Computed values

crystal & space group & system & method & remark & result & observed \\
\hline
orthorhombic Ga$_3$AlPAs$_3$ & Pmm2 & - & DFT-r2SCAN & - & calculated widest DOS gap near the Fermi level E$_F$ 1.504 eV; calculated gap between the highest occupied and lowest unoccupied levels 1.504 eV & - \\
Pb3Sn2S3Se2 & Cm & As substituting for Se (next to 6 Pb), 1 in 6 & LAK & doubtful: the cells may differ in a second way, such as a distortion that only some of them made, so their differences needn't come from the stated change & calculated widest DOS gap near the Fermi level E$_F$ 0.662 eV; calculated gap between the highest occupied and lowest unoccupied levels 0.000 eV & - \\
monoclinic Ga$_4$Al$_3$P$_4$As$_3$ & Cm & Ge on the Al site (site 3 of 3), 1-in-9 replacement & DFT (LDA) & - & calculated widest DOS gap near the Fermi level E$_F$ 1.211 eV; calculated gap between the highest occupied and lowest unoccupied levels 0.000 eV & - \\
rhombohedral Cs$_2$TlTiCl$_6$ & R$\bar{3}$ & neutral Tl self-interstitial, 30 atoms per supercell & r2SCAN50 & doubtful & calculated widest DOS gap near the Fermi level E$_F$ 3.726 eV & - \\
hexagonal La$_3$MnGaS$_7$ & P6$_3$ & neutral La-site vacancy, 24 atoms per supercell & DFT-HSE06 & not the ground state & calculated widest DOS gap near the Fermi level E$_F$ 0.671 eV; calculated gap between the highest occupied and lowest unoccupied levels 0.671 eV; total magnetic moment per cell 7 μB; largest local spin magnetic moment μ$_{spin}$ 3.973 μB & - \\
monoclinic AgBi$_2$O$_3$F & P2$_1$/m & neutral O-site vacancy (next to 3 Bi), 28 atoms per supercell & WC & - & calculated widest DOS gap near the Fermi level E$_F$ 0.860 eV; calculated gap between the highest occupied and lowest unoccupied levels 0.860 eV & - \\
trigonal Pb$_2$CdSe$_3$ & P$\bar{3}$m1 & neutral Cd self-interstitial, 24 atoms per supercell & DFT-HSE06 & - & calculated widest DOS gap near the Fermi level E$_F$ 0.345 eV; calculated gap between the highest occupied and lowest unoccupied levels 0.345 eV & - \\
rhombohedral Mg$_2$Ga$_3$AlO$_8$ & R3m & neutral Mg on the Ga site, 28 atoms per supercell & DFT-HSE06 & - & calculated widest DOS gap near the Fermi level E$_F$ 4.139 eV; calculated gap between the highest occupied and lowest unoccupied levels 0.593 eV; total magnetic moment per cell 1 μB; largest local spin magnetic moment μ$_{spin}$ 0.396 μB & - \\
orthorhombic Na$_2$SnBr$_4$ & Cmmm & In on the Sn site, 1-in-4 replacement & r2SCAN0 & doubtful & calculated widest DOS gap near the Fermi level E$_F$ 1.754 eV & - \\
tetragonal CdZn$_2$SeTe$_2$ & I$\bar{4}$m2 & neutral Zn-site vacancy, 30 atoms per supercell & DFT-r2SCAN & - & calculated widest DOS gap near the Fermi level E$_F$ 1.420 eV; calculated gap between the highest occupied and lowest unoccupied levels 0.000 eV & - \\
monoclinic MgScSnN$_3$ & Cc & C on the N site (next to 1 Mg, 2 Sc and 1 Sn), 1-in-24 replacement & DD-RSH-CAM & - & calculated widest DOS gap near the Fermi level E$_F$ 2.233 eV; calculated gap between the highest occupied and lowest unoccupied levels 2.233 eV; total magnetic moment per cell 1 μB; largest local spin magnetic moment μ$_{spin}$ 0.533 μB & - \\
cubic SiN$_2$ & Pa$\bar{3}$ & Ge on the Si site, 1-in-8 replacement & DFT (LDA) & - & calculated widest DOS gap near the Fermi level E$_F$ 4.148 eV; calculated gap between the highest occupied and lowest unoccupied levels 4.148 eV & - \\
monoclinic Ca$_2$AgBiSe$_4$ & P2/m & neutral Ca-site vacancy (site 2 of 2), 32 atoms per supercell & DFT-r2SCAN & doubtful: the moment doesn't fit the electron count, so bands are partly filled on this k-mesh & calculated widest DOS gap near the Fermi level E$_F$ 0.796 eV; calculated gap between the highest occupied and lowest unoccupied levels 0.000 eV & - \\
rhombohedral Li$_7$TaO$_6$ & R3 & - & HISS & - & calculated widest DOS gap near the Fermi level E$_F$ 6.972 eV; calculated gap between the highest occupied and lowest unoccupied levels 6.972 eV & - \\
monoclinic Sr$_2$GeO$_4$ (strontium orthogermanate) & P2$_1$/m & neutral Sr-site vacancy (site 1 of 2), 28 atoms per supercell & DFT-HSE06 & - & calculated widest DOS gap near the Fermi level E$_F$ 3.195 eV; calculated gap between the highest occupied and lowest unoccupied levels 1.495 eV; total magnetic moment per cell 2 μB; largest local spin magnetic moment μ$_{spin}$ 0.572 μB & - \\
tetragonal AgCd$_2$GaS$_4$ & I$\bar{4}$2m & Hg on the Cd site, 1-in-8 replacement & r2SCAN+SOC & - & calculated widest DOS gap near the Fermi level E$_F$ 1.299 eV; calculated gap between the highest occupied and lowest unoccupied levels 1.299 eV & undoped AgCd2GaS4 (Pmn21): band gap = 2.28 eV (single crystal, 297 K, optical absorption edge) \\
γ-tellurium dioxide & P2$_1$2$_1$2$_1$ & Y on the Te site, 1-in-8 replacement & DFT-PBEsol & - & calculated widest DOS gap near the Fermi level E$_F$ 2.941 eV; calculated gap between the highest occupied and lowest unoccupied levels 0.000 eV & undoped TeO2 (amorphous): optical gap = 3.79 eV (bulk glass) \\
monoclinic Cd$_4$Hg$_2$Se$_5$Te & Cm & neutral Hg-site vacancy (next to 3 Se and 1 Te), 36 atoms per supercell & DFT-HSE06 & doubtful: the run may have ended in a false, metastable or unconverged electronic or spin state & calculated widest DOS gap near the Fermi level E$_F$ 0.957 eV; calculated gap between the highest occupied and lowest unoccupied levels 0.000 eV & - \\
In3GaSe3S & R3m & - & rev-vdW-DF2 & - & calculated widest DOS gap near the Fermi level E$_F$ 0.247 eV; calculated gap between the highest occupied and lowest unoccupied levels 0.247 eV & - \\
rhombohedral ZrSHCl & R3m & - & vdW-DF-C09 & - & calculated widest DOS gap near the Fermi level E$_F$ 2.067 eV; calculated gap between the highest occupied and lowest unoccupied levels 2.067 eV & - \\
monoclinic AgSbO$_3$ (silver antimonate) & C2/m & Bi on the Sb site, 1-in-6 replacement & DFT-PBEsol & doubtful & calculated widest DOS gap near the Fermi level E$_F$ 0.325 eV & undoped AgSbO3 (ilmenite, R-3): band gap = 2.5 eV (ceramic, 300 K, spectroscopic ellipsometry) \\
rhombohedral B$_2$PSb & R3m & Ge on the Sb site, 1-in-7 replacement & r2SCAN-L & - & calculated widest DOS gap near the Fermi level E$_F$ 0.402 eV; calculated gap between the highest occupied and lowest unoccupied levels 0.000 eV & - \\
SrHgO2 & R-3m & - & DFT-HSE06 & - & calculated widest DOS gap near the Fermi level E$_F$ 3.901 eV; calculated gap between the highest occupied and lowest unoccupied levels 3.901 eV & - \\
rhombohedral Ba$_2$SrB$_2$O$_6$ & R$\bar{3}$m & - & TPSS & - & calculated widest DOS gap near the Fermi level E$_F$ 3.962 eV; calculated gap between the highest occupied and lowest unoccupied levels 3.962 eV & - \\